Computed values

Task: estimate the r2SCAN+rVV10 result for rhombohedral ordered RaTe0.5Se0.5 in R-3m, No. 166.
Answer: formation energy from the elements -2.11 eV atom⁻¹

Task: estimate the r²SCAN result for hexagonal CuEr2P2 in P6_3/mmc, No. 194.
Answer: formation energy from the elements -1.44 eV atom⁻¹

Q: What does r2SCAN+rVV10 give for Zn2GaSe3Br in Pm?
A: The formation energy from the elements is -0.80 eV atom⁻¹.

Task: estimate the r2SCAN+rVV10 result for orthorhombic CoBrCl in Pmm2, No. 25.
Answer: formation energy from the elements -0.80 eV atom⁻¹

Q: What does r2SCAN+rVV10 give for Sr2AlH4I3 in P21?
A: The formation energy from the elements is -1.00 eV atom⁻¹.

Q: What does r2SCAN+rVV10 give for orthorhombic CaO2H2 in Pnma, No. 62?
A: The formation energy from the elements is -2.04 eV atom⁻¹.
When CaO2H2 (portlandite, P-3m1) is measured, the formation enthalpy is -986.09 kJ/mol (298 K).

Task: estimate the r²SCAN result for hexagonal Ir2Ru in P6_3/mmc, No. 194.
Answer: formation energy from the elements -0.02 eV atom⁻¹

Q: What does r²SCAN give for β-PbF2?
A: The formation energy from the elements is -2.56 eV atom⁻¹.
As measured, it has a formation enthalpy of -675.99 kJ/mol (β, 298.15 K).

Q: What does r²SCAN give for orthorhombic Ir2RhNdB2 in Cmmm, No. 65?
A: The formation energy from the elements is -0.72 eV atom⁻¹.

Q: What does r²SCAN give for cubic IrMgLi2 in F-43m, No. 216?
A: The formation energy from the elements is -0.14 eV atom⁻¹.

Q: What does r2SCAN+rVV10 give for rock-salt TlCl in Fm-3m?
A: The formation energy from the elements is -1.18 eV atom⁻¹.
When TlCl (Pm-3m) is measured, the formation enthalpy is -204.9 kJ/mol (298 K).

Q: What does r²SCAN give for tetragonal Ga3Ta5 in I4/mcm, No. 140?
A: The formation energy from the elements is -0.33 eV atom⁻¹.
When Ga3Ta5 (I4/mcm) is measured, the formation enthalpy is -0.2933 eV/atom (powder, direct synthesis calorimetry at 1373 K).

Q: What does r²SCAN give for tetragonal MgAcSi in I4/mmm, No. 139?
A: The formation energy from the elements is -0.49 eV atom⁻¹.

Task: estimate the r²SCAN result for brannerite-type V2ZnO6.
Answer: formation energy from the elements -2.33 eV atom⁻¹

Task: estimate the r²SCAN result for tetragonal Ga5CoTi in P4/nmm, No. 129.
Answer: formation energy from the elements -0.28 eV atom⁻¹

Q: What does PBE give for MgPt7 in Fm-3m?
A: The formation energy from the elements is -0.33 eV atom⁻¹.
Measurements on MgPt7 (Fm-3m) find a formation enthalpy of -211.2 kJ/mol (powder, 298 K, solution calorimetry in liquid tin).